Simulation summary

crystal	symmetry	system	expt.	method	calculated band gap [eV]
(010) RuTaSi surface	#11	slab thickness = 5.6 Å	bulk RuTaSi (Ima2): band gap = 0 eV (a metal, no gap)	HISS+SOC	0.0